Calculated properties

With PBE+D3, we obtain for tetragonal Mn3O4 [I41/amd] (remark: D3 may have made this false) a formation energy per atom of -1.66 eV atom⁻¹. Measurements on it find a formation enthalpy of -1380 kJ/mol, or -2.05 eV/atom (298 K, thermochemical tables). With revPBE+D3, we obtain for tetragonal FeGe2 [I4/mcm] a formation energy per atom of -0.21 eV atom⁻¹. Calculations on beryllonite (NaBePO4) with PBE0 yield a formation energy per atom of -2.58 eV atom⁻¹. With BEEF-vdW, we obtain for EuCdGeSe4 [Ama2] a formation energy per atom of -0.89 eV atom⁻¹.